Calculated properties

formula	space group	functional	result	measured
Mo	Im-3m	GGA-PBEsol	lattice parameter a 3.131 Å; volumetric mass density 10.38 g/cc; nearest-neighbor distance averaged over all atoms 2.712 Å	a = 3.147 Å (body-centred cubic), density 10.2 g/cm³ (bc cubic, 293 K)
NiPd3Co3Fe7	P4mm	GGA-PBE	lattice parameter a 2.728 Å; c lattice constant 23.51 Å; volumetric mass density 8.973 g/cc; nearest-neighbor distance averaged over all atoms 2.536 Å; smallest first-neighbour distance of palladium 2.684 Å; first-shell Pd bond distance (max.) 2.728 Å	-